We ran OFR2 on AgAu2Cu2 [C2/m] and found that its density of states within about 0.4 eV of the Fermi energy is 0.282 states/eV per atom.
When Sn4Ge7Si [P3m1] (-2% biaxial strain in the (0001) plane) is calculated with MS2, the density of states within about 0.4 eV of the Fermi energy is 0.173 states/eV per atom.
When tetragonal Sn2Cu [I4/mcm] is calculated with PBEsol, the density of states within about 0.4 eV of the Fermi energy is 0.399 states/eV per atom and the max. Γ phonon freq. (computed cell) is 142.7 1/cm.
We ran OFR2 on orthorhombic Pt2Au [Fmmm] and found that its density of states within about 0.4 eV of the Fermi energy is 1.100 states/eV per atom.
When monoclinic Ca3Fe2CuO6 [C2/m] is calculated with LDA, the density of states within about 0.4 eV of the Fermi energy is 0.486 states/eV per atom, the spin polarization near the Fermi level is -63.52 % and the largest local magnetic moment (spin contribution) is 2.608 μ_B.
When trigonal Ti4S5Te3 [P3m1] is calculated with HSE06+D3(BJ), the density of states within about 0.4 eV of the Fermi energy is 0.310 states/eV per atom.
When orthorhombic TiAgZnIn [Cmm2] is calculated with PBEsol, the density of states within about 0.4 eV of the Fermi energy is 0.582 states/eV per atom.
When orthorhombic HfZr2Au3Ag3Zn3 [Imm2] is calculated with r2SCAN+D3(BJ)-ATM, the density of states within about 0.4 eV of the Fermi energy is 0.379 states/eV per atom.
When VHfNbC3 [P-3m1] is calculated with r²SCAN, the density of states within about 0.4 eV of the Fermi energy is 0.356 states/eV per atom.
When TaNb2Pd6Al3 [Cmmm] is calculated with WC, the density of states within about 0.4 eV of the Fermi energy is 0.610 states/eV per atom.
When orthorhombic Ge2S3Te [Pmn21] (on the lattice of Sn2S3Te) is calculated with OFR2, the density of states within about 0.4 eV of the Fermi energy is 0.400 states/eV per atom.
We ran LDA on tetragonal Sc3In2Sn [P4/mmm] and found that its density of states within about 0.4 eV of the Fermi energy is 0.973 states/eV per atom.
We ran HSE06 on monoclinic Ga2B2AsBi3 [C2] and found that its density of states within about 0.4 eV of the Fermi energy is 0.016 states/eV per atom and its energy of mixing ΔE_mix (reference states: Ga4AsBi3 and B4AsBi3, both in space group I-42m) is 73.16 meV/atom.
We ran r2SCAN+D3(BJ)-ATM on Y6Zn3AlGa2 [Immm] (+3.6% uniaxial strain along [001]) and found that its density of states within about 0.4 eV of the Fermi energy is 0.570 states/eV per atom, its ΔE vs. the undeformed cell is 10.10 meV/atom and its uniaxial stress (tension positive) is 3.988 GPa.
We ran r²SCAN on orthorhombic Zr2MnTi3Nb3Au3 [Cmm2] and found that its density of states within about 0.4 eV of the Fermi energy is 0.949 states/eV per atom, its spin polarization near the Fermi level is 3.02 %, its max. Γ phonon freq. (computed cell) is 241.4 1/cm, its largest local magnetic moment (spin contribution) is 3.908 μ_B and its energy of mixing ΔE_mix (reference states: MnTiNbAu and ZrTiNbAu, both in space group P4mm) is 32.29 meV/atom.
We ran LDA on Fe2IrAl3 [P4/mmm] and found that its density of states within about 0.4 eV of the Fermi energy is 0.803 states/eV per atom, its spin polarization near the Fermi level is -37.83 % and its largest local magnetic moment (spin contribution) is 0.537 μ_B.
When Zr4NbV3W4 [P2/m] is calculated with PBEsol, the density of states within about 0.4 eV of the Fermi energy is 1.119 states/eV per atom, the Voigt–Reuss–Hill shear modulus is 57.15 GPa, the Hill Young's modulus EH is 155.8 GPa, the max. Γ phonon freq. (computed cell) is 318.4 1/cm, the energy of mixing ΔE_mix (reference states: ZrNbW and ZrVW, both in space group Imma) is 2.203 meV/atom and the ν_VRH is 0.363.
We ran r²SCAN on orthorhombic Sc2Mn2NiRh3 [Fmmm] and found that its density of states within about 0.4 eV of the Fermi energy is 0.318 states/eV per atom, its spin polarization near the Fermi level is 15.75 %, its max. Γ phonon freq. (computed cell) is 291.1 1/cm, its largest local magnetic moment (spin contribution) is 4.051 μ_B and its energy of mixing ΔE_mix (reference states: ScMnRh2 and ScMnNi2, both in space group P4/mmm) is -18.18 meV/atom.
We ran PBEsol on MoRh2Pt [Cmmm] and found that its density of states within about 0.4 eV of the Fermi energy is 1.181 states/eV per atom and its max. Γ phonon freq. (computed cell) is 210.1 1/cm.
When tetragonal Zr6CB5 [P4/mmm] (on the lattice of Zr6CN5) is calculated with HISS, the density of states within about 0.4 eV of the Fermi energy is 0.371 states/eV per atom.
We ran HSE12 on CsCl-type CoHf and found that its density of states within about 0.4 eV of the Fermi energy is 0.240 states/eV per atom, its spin polarization near the Fermi level is 71.64 % and its largest local magnetic moment (spin contribution) is 1.772 μ_B.
We ran PBEsol on trigonal Cd4Sn2SeTe5 [P3m1] and found that its density of states within about 0.4 eV of the Fermi energy is 0.207 states/eV per atom.
We ran PBEsol on orthorhombic V3Re [Cmmm] and found that its density of states within about 0.4 eV of the Fermi energy is 0.884 states/eV per atom.
We ran PBEsol on orthorhombic La4Pt4SbP3 [Imm2] and found that its density of states within about 0.4 eV of the Fermi energy is 0.436 states/eV per atom.
We ran PBEsol+SOC on cubic spinel MgV2O4 (remark: not the ground state) and found that its density of states within about 0.4 eV of the Fermi energy is 0.649 states/eV per atom, its largest local magnetic moment (spin contribution) is 1.743 μ_B and its largest orbital moment magnitude on any atom is 0.039 μ_B. Experiment gives it an ordered moment of 0.47 μB (for V, the component along c, at a low temperature, by neutron diffraction, on a single crystal).
When tetragonal LaNiN2 [P4/mmm] is calculated with HSE03, the density of states within about 0.4 eV of the Fermi energy is 0.675 states/eV per atom and the max. Γ phonon freq. (computed cell) is 680.7 1/cm.
When rhombohedral Mo4S7Te [R3m] is calculated with M11-L, the density of states within about 0.4 eV of the Fermi energy is 0.625 states/eV per atom.
When YFe2SiGe [I4mm] is calculated with LDA, the density of states within about 0.4 eV of the Fermi energy is 0.946 states/eV per atom.
When TaVSn2 [I4mm] is calculated with HSE06 (remark: doubtful: the run may have ended in a false, metastable or unconverged electronic or spin state), the density of states within about 0.4 eV of the Fermi energy is 0.557 states/eV per atom, the max. Γ phonon freq. (computed cell) is 288.6 1/cm and the energy of mixing ΔE_mix (reference states: VSn and TaSn, both in space group I4/mmm) is 7.596 meV/atom.
We ran PBEsol on In6Bi3Pt [Cm] and found that its density of states within about 0.4 eV of the Fermi energy is 0.447 states/eV per atom and its max. Γ phonon freq. (computed cell) is 153.8 1/cm.
When YScHf2Ag2 [P-1] is calculated with PBEsol, the density of states within about 0.4 eV of the Fermi energy is 0.860 states/eV per atom, the Voigt–Reuss–Hill shear modulus is 31.89 GPa, the Hill Young's modulus EH is 85.25 GPa, the max. Γ phonon freq. (computed cell) is 218.3 1/cm, the energy of mixing ΔE_mix (reference states: ScHfAg and YHfAg, both in space group Cmcm) is 9.662 meV/atom and the ν_VRH is 0.337.
We ran MVS on monoclinic HfMo2PtS8 [C2/m] and found that its density of states within about 0.4 eV of the Fermi energy is 0.483 states/eV per atom.